{"formula": "zincblende MgSe", "case": "+1.5% biaxial strain in the (001) plane", "experiment": "unstrained MgSe (phase not stated): refractive index = 2.48 (at 589 nm); unstrained MgSe (rock salt, Fm-3m): electronic permittivity = 5.9", "xc": "LDA", "lowest zone-center optical phonon frequency (negative if imaginary) [cm⁻¹]": 271.0, "ε∞ (isotropic average)": 4.770, "long-wavelength index of refraction (isotropic average)": 2.184, "linear birefringence (e-ray index minus o-ray index)": -0.005}
{"formula": "orthorhombic Pb2HgSnS4 (lead mercury tin sulfide)", "sg": "No. 25", "xc": "GGA-PBEsol", "lowest zone-center optical phonon frequency (negative if imaginary) [cm⁻¹]": -36.57}
{"formula": "Pd3Zn", "sg": "Pm-3m", "case": "+1.5% biaxial strain in the (001) plane", "xc": "WC", "lowest zone-center optical phonon frequency (negative if imaginary) [cm⁻¹]": 128.8}
{"formula": "triclinic PbGeCl2I2", "sg": "No. 2", "xc": "rVV10", "lowest zone-center optical phonon frequency (negative if imaginary) [cm⁻¹]": 28.76}
{"formula": "tetragonal GeTe3", "sg": "No. 123", "xc": "LDA", "lowest zone-center optical phonon frequency (negative if imaginary) [cm⁻¹]": -91.65}
{"formula": "tetragonal CeCoGe3 (cerium cobalt germanide)", "sg": "No. 107", "case": "-0.5% uniaxial strain along [100]", "xc": "r²SCAN", "lowest zone-center optical phonon frequency (negative if imaginary) [cm⁻¹]": 103.5}
{"formula": "In5SnSb3Te", "sg": "P1", "case": "-1.2% uniaxial strain along [010]", "xc": "GGA-PBEsol", "lowest zone-center optical phonon frequency (negative if imaginary) [cm⁻¹]": 43.56}
{"formula": "tetragonal YFe2Ga2C (yttrium iron gallium carbide)", "sg": "No. 123", "case": "-3% biaxial strain in the (001) plane", "xc": "r²SCAN", "lowest zone-center optical phonon frequency (negative if imaginary) [cm⁻¹]": 131.9}
{"formula": "tetragonal intermetallic YZr2Al", "sg": "No. 123", "xc": "SevenNet-l3i5 (machine-learned potential)", "lowest zone-center optical phonon frequency (negative if imaginary) [cm⁻¹]": 94.44}
{"formula": "orthorhombic intermetallic RuRh2Zn", "sg": "No. 65", "xc": "MACE-MPA-0 (machine-learned potential)", "lowest zone-center optical phonon frequency (negative if imaginary) [cm⁻¹]": 52.84}
{"formula": "KNaNb2O6", "sg": "Pm", "case": "-1.5% biaxial strain in the (001) plane", "experiment": "Na0.5K0.5NbO3 (alloy, Amm2): refractive index = 2.247 (film, at 670 nm, in the basal plane, 298 K, waveguide refractometry); unstrained KNaNb2O6 (alloy, Amm2): electronic permittivity = 4.8 (99% dense, 295 K, oscillator fit to infrared reflectivity and THz spectra)", "xc": "GGA-PBEsol", "lowest zone-center optical phonon frequency (negative if imaginary) [cm⁻¹]": 93.25, "ε∞ (isotropic average)": 5.321, "long-wavelength index of refraction (isotropic average)": 2.307}
{"formula": "LuAu2In2", "sg": "I4/mmm", "xc": "GGA-PBEsol", "lowest zone-center optical phonon frequency (negative if imaginary) [cm⁻¹]": 33.81}
{"formula": "monoclinic RbK2NaCl4 (rubidium potassium sodium chloride)", "sg": "No. 10", "xc": "GGA-PBEsol", "lowest zone-center optical phonon frequency (negative if imaginary) [cm⁻¹]": 52.79, "ε∞ (isotropic average)": 2.431, "long-wavelength index of refraction (isotropic average)": 1.559}
{"formula": "zinc-blende ZnS", "sg": "F-43m", "case": "+2.25% shear strain between [110] and [001]", "experiment": "unstrained ZnS (sphalerite, F-43m): electronic permittivity = 5.2, refractive index = 2.35 (at 589 nm)", "xc": "BLYP+D3(BJ)", "lowest zone-center optical phonon frequency (negative if imaginary) [cm⁻¹]": 278.0, "ε∞ (isotropic average)": 5.883, "long-wavelength index of refraction (isotropic average)": 2.425}
{"formula": "MoNi2Al", "sg": "P4/mmm", "case": "+1.5% shear strain between [110] and [001]", "xc": "GGA-PBEsol", "lowest zone-center optical phonon frequency (negative if imaginary) [cm⁻¹]": 164.2}
{"formula": "tetragonal intermetallic Rh2PtAl", "sg": "No. 123", "xc": "PET-OMat-S (machine-learned potential)", "lowest zone-center optical phonon frequency (negative if imaginary) [cm⁻¹]": 110.8}
{"formula": "cubic Y3GaO (yttrium gallium oxide)", "sg": "No. 221", "xc": "HSE", "lowest zone-center optical phonon frequency (negative if imaginary) [cm⁻¹]": 105.2}
{"formula": "cubic intermetallic Ta2TiIr", "sg": "No. 225", "xc": "HSE12s", "lowest zone-center optical phonon frequency (negative if imaginary) [cm⁻¹]": 152.2}
{"formula": "tetragonal LiBiTi2O6 (lithium bismuth titanium oxide)", "sg": "No. 99", "xc": "r2SCAN+D3(BJ)-ATM", "lowest zone-center optical phonon frequency (negative if imaginary) [cm⁻¹]": 65.59, "ε∞ (isotropic average)": 4.852, "long-wavelength index of refraction (isotropic average)": 2.203, "linear birefringence (e-ray index minus o-ray index)": -0.037}
{"formula": "NbTaMo4", "sg": "Cmm2", "xc": "PET-OMAD-S (machine-learned potential)", "lowest zone-center optical phonon frequency (negative if imaginary) [cm⁻¹]": 62.38}
{"formula": "orthorhombic Hf2PbGeO8", "sg": "No. 65", "xc": "GGA-PBEsol", "lowest zone-center optical phonon frequency (negative if imaginary) [cm⁻¹]": 84.62}
{"formula": "In4AlP5", "sg": "I-4", "xc": "GGA-PBEsol", "lowest zone-center optical phonon frequency (negative if imaginary) [cm⁻¹]": 75.14}
{"formula": "monoclinic BaGa2O4 (barium gallium oxide)", "sg": "No. 4", "case": "on the lattice of SrGa2O4", "xc": "GGA-PBEsol", "lowest zone-center optical phonon frequency (negative if imaginary) [cm⁻¹]": 60.26, "ε∞ (isotropic average)": 3.605, "long-wavelength index of refraction (isotropic average)": 1.899}
{"formula": "rhombohedral Na4BaP2 (sodium barium phosphide)", "sg": "No. 166", "xc": "GGA-PBEsol", "lowest zone-center optical phonon frequency (negative if imaginary) [cm⁻¹]": 66.95}
{"formula": "tetragonal intermetallic MgZn3Zr4Rh4", "sg": "No. 107", "case": "-0.8% uniaxial strain along [001]", "xc": "r²SCAN", "lowest zone-center optical phonon frequency (negative if imaginary) [cm⁻¹]": 57.81}
{"formula": "B20 NiSi", "sg": "P213", "case": "-2% biaxial strain in the (001) plane", "xc": "MACE-MPA-0 (machine-learned potential)", "lowest zone-center optical phonon frequency (negative if imaginary) [cm⁻¹]": 132.0}
{"formula": "orthorhombic Lu2TiO5 (lutetium titanium oxide)", "sg": "No. 63", "xc": "GGA-PBEsol", "lowest zone-center optical phonon frequency (negative if imaginary) [cm⁻¹]": -95.64}
{"formula": "trigonal intermetallic Ag2Sn3", "sg": "No. 164", "case": "on the lattice of Ag2In3", "xc": "MACE-MPA-0 (machine-learned potential)", "lowest zone-center optical phonon frequency (negative if imaginary) [cm⁻¹]": 27.98}
{"formula": "monoclinic RbK2InCl4 (rubidium potassium indium chloride)", "sg": "No. 10", "case": "+0.75% biaxial strain in the (001) plane", "xc": "r²SCAN", "lowest zone-center optical phonon frequency (negative if imaginary) [cm⁻¹]": 20.74, "ε∞ (isotropic average)": 2.722, "long-wavelength index of refraction (isotropic average)": 1.650}
{"formula": "monoclinic InGa3AsSb3", "sg": "No. 8", "xc": "PET-MAD-S 1.6 (machine-learned potential)", "lowest zone-center optical phonon frequency (negative if imaginary) [cm⁻¹]": 28.60}
{"formula": "TiPdNi2Ge2", "sg": "P4mm", "xc": "SevenNet-0 (machine-learned potential)", "lowest zone-center optical phonon frequency (negative if imaginary) [cm⁻¹]": 59.00}
{"formula": "B11 TiAu", "sg": "P4/nmm", "case": "+3.38% shear strain between [110] and [001]", "xc": "GGA-PBEsol", "lowest zone-center optical phonon frequency (negative if imaginary) [cm⁻¹]": 102.6}